Calculated properties

Within r2SCAN with HSE06 band edges, a Cl<sub>O</sub> center in strontium molybdate in P2<sub>1</sub>/c (Wyckoff site 4e at 0.34, 0.6, 0.01, growth conditions giving the lowest defect formation energy) (remark: further charges may be stable) is found to have a formation energy with the Fermi level at midgap of 0.87 eV. A (1 0 0)-oriented surface of PdTe<sub>5</sub> in P2/m (top layer Te, then Te and PdTe) was studied in r2SCAN+rVV10, where its workfunction equals 4.9 eV. Within r2SCAN with HSE06 band edges, a Te<sub>Ca</sub> center in CaTe<sub>2</sub>O<sub>5</sub> in P2<sub>1</sub>/c (growth conditions most conducive to defect formation) (remark: further charges may be stable) is found to have a formation energy with the Fermi level at midgap of 1.25 eV. Within DFT (r2SCAN), the (001) surface of Sc2BC2 in I4/mmm (ending in Sc over C) is found to have an outward displacement of the outermost Sc atoms relative to the slab centre of -0.03 angstrom. In the lab, In2Te3 (F-43m) shows a volume of 35.18 Å³/atom (diffraction). Bi2Te3-type indium(III) telluride was studied in r2SCAN+rVV10, where its cell volume per atom equals 31 Å3/atom. A (0001)-oriented surface of C14 Laves phase Mg<sub>2</sub>Cu<sub>3</sub>Si (top layer Mg, then Si) was studied in DFT (r2SCAN), where its workfunction equals 3.8 eV. Within r2SCAN+rVV10 with HSE06 band edges, Ga on In's site in Ag2InGaTe4 in I-4 (in the growth that favours it most) is found to have a formation energy with the Fermi level at midgap of 0.04 eV. Within DFT (r2SCAN), a (01-12)-oriented surface of MgRhF<sub>6</sub> in R-3 (top layer a half layer of F, then 2 F and MgRh) is found to have an outward displacement of the outermost F atoms relative to the slab centre of 0.08 angstrom. Within DD-RSH-CAM, O vacancy in TbTaO4 in C2/c (site 8f at 0.24 0.47 0.21) (remark: 4f levels left out) is found to have a charge-state transition level (+1/+2) referenced to the VBM of 4.25 eV, a charge-state transition level (+1/+2) under the CBM of 2.72 eV, a charge-state transition level (0/+1) referenced to the VBM of 4.66 eV, a charge-state transition level (0/+1) under the CBM of 2.31 eV, a charge-state transition level (-1/0) referenced to the VBM of 5.96 eV and a charge-state transition level (-1/0) under the CBM of 1.02 eV. Within DFT (r2SCAN), a (1 0 0)-oriented surface of orthorhombic Pt<sub>3</sub>Si (top layer 2 Pt, then Si, 2 Pt and Si) is found to have a workfunction of 5.0 eV. A F<sub>i</sub> center in BaGaF<sub>5</sub> in P2<sub>1</sub>2<sub>1</sub>2<sub>1</sub> was studied in r2SCAN with HSE06 band edges, where its ZPL position for electron capture by a center of charge 0 equals 5.30 eV, its reorganization energy for electron capture by the q = 0 defect equals 2.51 eV, its E<sub>em</sub> (radiative e⁻ capture, initial charge 0) equals 2.79 eV and its photoluminescence linewidth at 300 K for recombination of a conduction-band electron with the defect in charge state 0 equals 0.95 eV. Within hybrid DFT (HSE06), Mn3GeS7 in P1 is found to have a computed single-layer band gap of 1.30 eV. Within r2SCAN with HSE06 band edges, a Cr<sub>Mg</sub> center in MgZn<sub>3</sub>Se<sub>4</sub> in P-43m is found to have a photoluminescence linewidth at 300 K for recombination of a conduction-band electron with the defect in charge state +1 of 0.31 eV. Within r2SCAN with HSE06 band edges, a Va<sub>B</sub> center in Ba<sub>6</sub>SrZr(BO<sub>3</sub>)<sub>6</sub> in R-3 (growth conditions most conducive to defect formation) (remark: further charges may be stable) is found to have a formation energy with the Fermi level at midgap of 2.22 eV. Within r2SCAN with HSE06 band edges, an As<sub>S</sub> center in RbPt<sub>2</sub>S<sub>3</sub> in R-3m is found to have an unpaired electron number in the q = +1 state of 0.00, an unpaired electron number in the q = 0 state of 1 and an unpaired electron number in the q = -1 state of 0.00. A (1 1 0)-oriented surface of Bi<sub>3</sub>GaO<sub>6</sub> in Cmc2<sub>1</sub> (top layer O, then Bi, O and Ga, from the bulk band edges) was studied in DFT (r2SCAN), where its electron affinity equals 2.7 eV. Within r2SCAN with HSE06 band edges, Ba on In's site in Ba2In2O5 in Ima2 (site 4b at 0.25 0.56 0.03) (remark: further charges may be stable) is found to have an unpaired electron number in the q = 0 state of 1 and an unpaired electron number in the q = -1 state of 0.00. Within r2SCAN with HSE06 band edges, a Be<sub>Al</sub> center in normal spinel magnesium aluminate is found to have a ZPL position for electron capture by a center of charge 0 of 4.84 eV, a reorganization energy for electron capture by the q = 0 defect of 1.35 eV, an average vibrational quantum for electron capture by a centre of charge 0 of 77 meV, a lower-bound estimate of the Huang–Rhys parameter S for electron trapping in charge state 0 of 17.5, a classical barrier height E<sub>b</sub> for radiationless electron capture at defect charge 0 of 2.26 eV and an E<sub>em</sub> (radiative e⁻ capture, initial charge 0) of 3.49 eV. Within r2SCAN with HSE06 band edges, a Sn<sub>Sb</sub> center in monoclinic sodium antimony disulfide in C2/c (growth conditions most conducive to defect formation) (remark: further charges may be stable) is found to have a formation energy (charge +1, Fermi level at VBM) of 0.78 eV, a formation energy (charge 0, Fermi level at VBM) of 0.42 eV and a formation energy (charge -1, Fermi level at VBM) of 0.91 eV. A Va<sub>Se</sub> center in YCuSe<sub>2</sub> in P2/m (2n site at (0.26, 0.5, 0.17)) was studied in r2SCAN with HSE06 band edges, where its emission bandwidth at 300 K for hole capture by a center of charge +1 equals 0.35 eV. A neutral Va<sub>Ba</sub> center in BaAu<sub>2</sub>P<sub>4</sub> in Fddd (barium-rich environment) was studied in DFT (r2SCAN), where its energy of formation equals 4.2 eV. The (1-10) surface of Ag2F5 in P-1 (ending in Ag over 2 F) was studied in DFT (r2SCAN), where its workfunction equals 7.8 eV. Within DFT (r2SCAN), a (0 1 0)-oriented surface of double perovskite NaPr<sub>2</sub>IrO<sub>6</sub> (top layer O, then O and Pr) (remark: 4f levels left out) is found to have a directionally averaged tensile surface stress of 0.8 N/m. Within hybrid DFT (HSE06), the (010) surface of BaZnP2O7 in P-1 (ending in ZnO2 over O, from the bulk band edges) is found to have an electron affinity of 1.6 eV. Within hybrid DFT (HSE06), the (100) surface of CaCN2 in Pnma (ending in N over C, from the bulk band edges) is found to have an electron affinity of 0.7 eV. A (1 0 0)-oriented surface of Mn(H<sub>2</sub>PO<sub>4</sub>)<sub>2</sub>·2H<sub>2</sub>O in P2<sub>1</sub>/c (top layer 2 H (out of H<sub>2</sub>O), then a half layer of O, H, O (out of H<sub>2</sub>O) and HO<sub>2</sub>) was studied in r2SCAN+U+rVV10, where its surface energy equals 0.4 J/m². A Ca<sub>Ti</sub> center in anatase titanium dioxide in I4<sub>1</sub>/amd was studied in DD-RSH-CAM, where its charge-state transition level (-1/+2) referenced to the VBM equals 1.50 eV, its charge-state transition level (-1/+2) under the CBM equals 3.14 eV, its charge-state transition level (-2/-1) referenced to the VBM equals 1.98 eV and its charge-state transition level (-2/-1) under the CBM equals 2.67 eV. A Va<sub>Se</sub> center in Ba<sub>3</sub>Bi<sub>2</sub>Se<sub>6</sub> in C2/m (Wyck. 4i, x/a = 0.19, y/b = 0, z/c = 0.25) was studied in r2SCAN+rVV10 with HSE06 band edges (remark: further charges may be stable), where its charge-state transition level (+1/+2) referenced to the VBM equals 1.23 eV, its charge-state transition level (+1/+2) under the CBM equals 0.01 eV, its charge-state transition level (0/+1) referenced to the VBM equals 1.23 eV and its charge-state transition level (0/+1) under the CBM equals 0.00 eV. The Sr<sub>Hf</sub>–Ti<sub>Hf</sub> complex in HZO in Pc (ordered alloy structure) was studied in hybrid DFT (HSE06) (remark: the host may rearrange around Sr_Hf–Ti_Hf(+1); a lower state of Sr_Hf–Ti_Hf(+1) may be missing; shallow levels aren't counted), where its highest stable charge state equals 1 e. Within DFT (r2SCAN), the (110) surface of YNbO2(SeO3)2 in Cmce (ending in 3 O over 3 O and OSe) is found to have a directionally averaged tensile surface stress of 0.0 N/m. A (0 0 1)-oriented surface of BaFe<sub>2</sub>IrO<sub>6</sub>(O<sub>2</sub>) in P-1 (top layer a half layer of Ba, then O) was studied in DFT (r2SCAN), where its workfunction equals 3.4 eV. Within DFT (r2SCAN), a (1 0 0)-oriented surface of tetragonal strontium stannate (top layer O, then SrSnO, from the bulk band edges) is found to have an electron affinity of 4.3 eV.